Calculated properties

MACE-MPA-0 (machine-learned potential) gives LiIn in Pm-3m (on the lattice of RhIn) a Hill-averaged shear modulus G_H of 31.74 GPa, a Hill-averaged Young's modulus of 82.56 GPa, an elastic stiffness c11 of 90.56 GPa, an elastic stiffness c12 of 58.23 GPa, an elastic stiffness c44 of 49.74 GPa and a Poisson's ratio (Hill) of 0.301.
r²SCAN predicts that niobium arsenide (NbAs) in I4_1md (on the lattice of NbP) has a Hill-averaged shear modulus G_H of 113.1 GPa, a Hill-averaged Young's modulus of 296.0 GPa, an elastic stiffness c11 of 403.0 GPa, an elastic stiffness c12 of 229.8 GPa, an elastic stiffness c13 of 192.0 GPa and an elastic stiffness c33 of 316.0 GPa.
MACE-MPA-0 (machine-learned potential) gives Ti2NbN3 in Cmmm a Hill-averaged shear modulus G_H of 131.9 GPa, a Hill-averaged Young's modulus of 339.6 GPa, a frequency of the highest optical mode at Γ in the computed cell of 548.6 cm^-1, an energy relative to the I4/mmm ordering of 6.410 meV per atom, a Poisson's ratio (Hill) of 0.287 and a polycrystalline longitudinal sound velocity of 8.331 km s⁻¹.
PBEsol predicts that ordered Ba0.5Ca0.5ZrO3 in Pmm2 has a Hill-averaged shear modulus G_H of 66.26 GPa, a Hill-averaged Young's modulus of 171.8 GPa, a Poisson's ratio (Hill) of 0.296, a polycrystalline longitudinal sound velocity of 6.601 km s⁻¹ and a transverse elastic wave velocity in the polycrystal of 3.550 km s⁻¹.
PET-MAD-S 1.6+D3(BJ) (machine-learned potential) predicts that AlBNAs in P-6m2 (remark: doubtful: it relaxed to a cell whose proportions differ from the given one's by over 8%) has a Hill-averaged shear modulus G_H of 42.37 GPa, a Hill-averaged Young's modulus of 106.8 GPa, an elastic stiffness c11 of 415.3 GPa, an elastic stiffness c12 of 153.0 GPa, an elastic stiffness c13 of -7.14 GPa and an elastic stiffness c33 of 26.34 GPa.
EAM (force field) predicts that Au2CuAl in I-4m2 has a Hill-averaged shear modulus G_H of 36.39 GPa, a Hill-averaged Young's modulus of 99.88 GPa, an elastic stiffness c11 of 156.8 GPa, an elastic stiffness c12 of 115.7 GPa, an elastic stiffness c13 of 116.8 GPa and an elastic stiffness c33 of 162.8 GPa.
MACE-MPA-0 (machine-learned potential) gives Mn2Co3Ni3 in P-4m2 a Hill-averaged shear modulus G_H of 99.62 GPa, a Hill-averaged Young's modulus of 251.8 GPa, an elastic stiffness c11 of 258.4 GPa, an elastic stiffness c12 of 129.9 GPa, an elastic stiffness c13 of 138.0 GPa and an elastic stiffness c33 of 271.3 GPa.
SevenNet-0 (machine-learned potential) predicts that Na2YS2F in Cmmm has a Hill-averaged shear modulus G_H of 21.96 GPa, a Hill-averaged Young's modulus of 57.96 GPa, a Poisson's ratio (Hill) of 0.319, a polycrystalline longitudinal sound velocity of 5.482 km s⁻¹, a transverse elastic wave velocity in the polycrystal of 2.824 km s⁻¹ and a Debye temperature (elastic) of 336.5 K.
Stillinger-Weber (force field) gives ordered Cd0.8Hg0.2Se0.4Te0.6 in Imm2 a Hill-averaged shear modulus G_H of 21.83 GPa, a Hill-averaged Young's modulus of 56.61 GPa, a Poisson's ratio (Hill) of 0.297, a polycrystalline longitudinal sound velocity of 3.458 km s⁻¹, a transverse elastic wave velocity in the polycrystal of 1.859 km s⁻¹ and a Debye temperature (elastic) of 196.1 K.
PET-OMat-S (machine-learned potential) predicts that RbAu4Al6 in P-6m2 has a Hill-averaged shear modulus G_H of 33.58 GPa, a Hill-averaged Young's modulus of 88.47 GPa, an elastic stiffness c11 of 119.9 GPa, an elastic stiffness c12 of 56.24 GPa, an elastic stiffness c13 of 65.07 GPa and an elastic stiffness c33 of 113.8 GPa.
MACE-MPA-0 (machine-learned potential) predicts that indium phosphate (InPO4) in Cmmm has a Hill-averaged shear modulus G_H of 102.4 GPa, a Hill-averaged Young's modulus of 261.1 GPa, a Poisson's ratio (Hill) of 0.274, a polycrystalline longitudinal sound velocity of 7.643 km s⁻¹, a transverse elastic wave velocity in the polycrystal of 4.262 km s⁻¹ and a Debye temperature (elastic) of 649.4 K.
PET-OMAD-S (machine-learned potential) predicts that W2Mg3 in Fmmm has a Hill-averaged shear modulus G_H of 54.06 GPa, a Hill-averaged Young's modulus of 139.5 GPa, a Poisson's ratio (Hill) of 0.290, a polycrystalline longitudinal sound velocity of 4.646 km s⁻¹, a transverse elastic wave velocity in the polycrystal of 2.526 km s⁻¹ and a Debye temperature (elastic) of 324.6 K.
SevenNet-0 (machine-learned potential) gives ordered NiGe0.25Si0.75 in Pmc2_1 a Hill-averaged shear modulus G_H of 36.79 GPa and a Hill-averaged Young's modulus of 102.3 GPa.
PET-OMat-S (machine-learned potential) predicts that YNi2Ga2C in I4/mmm has a Hill-averaged shear modulus G_H of 35.61 GPa, a Hill-averaged Young's modulus of 97.29 GPa, an elastic stiffness c11 of 142.5 GPa, an elastic stiffness c12 of 125.8 GPa, an elastic stiffness c13 of 81.14 GPa and an elastic stiffness c33 of 231.2 GPa.
MACE-MPA-0 (machine-learned potential) predicts that BaPbHf2O6 in Pmm2 has a Hill-averaged shear modulus G_H of 79.13 GPa, a Hill-averaged Young's modulus of 202.4 GPa, a Poisson's ratio (Hill) of 0.279, a polycrystalline longitudinal sound velocity of 5.366 km s⁻¹, a transverse elastic wave velocity in the polycrystal of 2.970 km s⁻¹ and a Debye temperature (elastic) of 401.6 K.
PET-OMAD-S (machine-learned potential) predicts that Ge3C in Cm has a Hill-averaged shear modulus G_H of 58.64 GPa and a Hill-averaged Young's modulus of 147.3 GPa.
PBEsol gives ordered Cd0.5Hg0.5Se in P-4m2 a Hill-averaged shear modulus G_H of 14.70 GPa, a Hill-averaged Young's modulus of 40.29 GPa, an elastic stiffness c11 of 76.70 GPa, an elastic stiffness c12 of 32.62 GPa, an elastic stiffness c13 of 46.34 GPa and an elastic stiffness c33 of 62.31 GPa.
PET-OMat-S (machine-learned potential) gives ordered Ge1.5Si1.5N4 in C2 a Hill-averaged shear modulus G_H of 127.1 GPa and a Hill-averaged Young's modulus of 318.7 GPa.
PET-OMat-S (machine-learned potential) predicts that CePrH4 in R-3m has a Hill-averaged shear modulus G_H of 33.07 GPa, a Hill-averaged Young's modulus of 84.19 GPa, an elastic stiffness c11 of 115.2 GPa, an elastic stiffness c12 of 39.95 GPa, an elastic stiffness c13 of 29.31 GPa and an elastic stiffness c33 of 128.3 GPa.
PET-OMat-S (machine-learned potential) gives PtCuSn2 in P-3m1 a Hill-averaged shear modulus G_H of 23.02 GPa, a Hill-averaged Young's modulus of 64.07 GPa, an elastic stiffness c11 of 114.6 GPa, an elastic stiffness c12 of 93.05 GPa, an elastic stiffness c13 of 75.97 GPa and an elastic stiffness c33 of 170.5 GPa.
GFN1-xTB (tight binding) gives TaW6 in I4/mmm a Hill-averaged shear modulus G_H of 147.5 GPa, a Hill-averaged Young's modulus of 380.6 GPa, an elastic stiffness c11 of 442.4 GPa, an elastic stiffness c12 of 250.8 GPa, an elastic stiffness c13 of 225.0 GPa and an elastic stiffness c33 of 442.0 GPa.
PBEsol predicts that zincblende zinc sulfide in F-43m has a Hill-averaged shear modulus G_H of 34.67 GPa, a Hill-averaged Young's modulus of 90.74 GPa, an elastic stiffness c11 of 107.1 GPa, an elastic stiffness c12 of 64.99 GPa and an elastic stiffness c44 of 48.41 GPa. When it is measured, the shear modulus is 32.3 GPa (sphalerite, isotropic polycrystalline average), the Young's modulus is 74.5 GPa (Cleartran grade), the C11 is 104.6 GPa (single crystal, 300 K), the C12 is 66.6 GPa (zincblende) and the C44 is 44.83 GPa (zinc blende).
MACE-MPA-0+D3(BJ) (machine-learned potential) predicts that Cd2TiSiO6 in Fm-3m has a Hill-averaged shear modulus G_H of 98.40 GPa, a Hill-averaged Young's modulus of 254.4 GPa, an elastic stiffness c11 of 313.9 GPa, an elastic stiffness c12 of 149.9 GPa, an elastic stiffness c44 of 111.1 GPa and a Poisson's ratio (Hill) of 0.293.
PBE+D3(BJ) gives TiPtS2Se2 in P2/m a Hill-averaged shear modulus G_H of 23.83 GPa and a Hill-averaged Young's modulus of 60.17 GPa.
r²SCAN gives GaAlN2 in P4/mmm (on the lattice of ScAlN2) a Hill-averaged shear modulus G_H of 111.4 GPa, a Hill-averaged Young's modulus of 266.4 GPa, an elastic stiffness c11 of 395.2 GPa, an elastic stiffness c12 of -78.28 GPa and an elastic stiffness c13 of 123.1 GPa.
SevenNet-0 (machine-learned potential) predicts that LiO4I in I41/a has a Hill-averaged shear modulus G_H of 10.49 GPa, a Hill-averaged Young's modulus of 26.71 GPa, an elastic stiffness c11 of 44.78 GPa, an elastic stiffness c12 of 27.40 GPa, an elastic stiffness c13 of 12.40 GPa and an elastic stiffness c33 of 16.45 GPa.
PET-OMat-S (machine-learned potential) gives AlAgCu2 in P2/m a Hill-averaged shear modulus G_H of 32.27 GPa, a Hill-averaged Young's modulus of 88.62 GPa, a Poisson's ratio (Hill) of 0.373, a polycrystalline longitudinal sound velocity of 4.552 km s⁻¹, a transverse elastic wave velocity in the polycrystal of 2.049 km s⁻¹ and a Debye temperature (elastic) of 284.5 K.
PBEsol gives In2GaSb2As in Imm2 (remark: doubtful) a Hill-averaged shear modulus G_H of 24.72 GPa, a Hill-averaged Young's modulus of 63.43 GPa, a Poisson's ratio (Hill) of 0.283, an empirically estimated Vickers hardness of 3.733 GPa, a polycrystalline longitudinal sound velocity of 3.803 km s⁻¹ and a transverse elastic wave velocity in the polycrystal of 2.093 km s⁻¹.
PET-OMat-S (machine-learned potential) predicts that Mn6Pt5Ni in Pmmm has a Hill-averaged shear modulus G_H of 62.73 GPa and a Hill-averaged Young's modulus of 163.5 GPa.
PET-MAD-S 1.6+D3(BJ) (machine-learned potential) gives α-magnesium chloride in R-3m a Hill-averaged shear modulus G_H of 14.42 GPa, a Hill-averaged Young's modulus of 35.79 GPa, an elastic stiffness c11 of 78.37 GPa, an elastic stiffness c12 of 18.40 GPa, an elastic stiffness c13 of 7.06 GPa and an elastic stiffness c33 of 23.45 GPa.
SevenNet-l3i5 (machine-learned potential) predicts that Hg2PF in R3m has a Hill-averaged shear modulus G_H of 6.17 GPa, a Hill-averaged Young's modulus of 17.67 GPa, an elastic stiffness c11 of 68.27 GPa, an elastic stiffness c12 of 53.57 GPa, an elastic stiffness c13 of 26.99 GPa and an elastic stiffness c33 of 49.57 GPa.
PET-MAD-S 1.6 (machine-learned potential) gives Ti3Mo3Si4 in Amm2 a Hill-averaged shear modulus G_H of 116.7 GPa and a Hill-averaged Young's modulus of 287.3 GPa.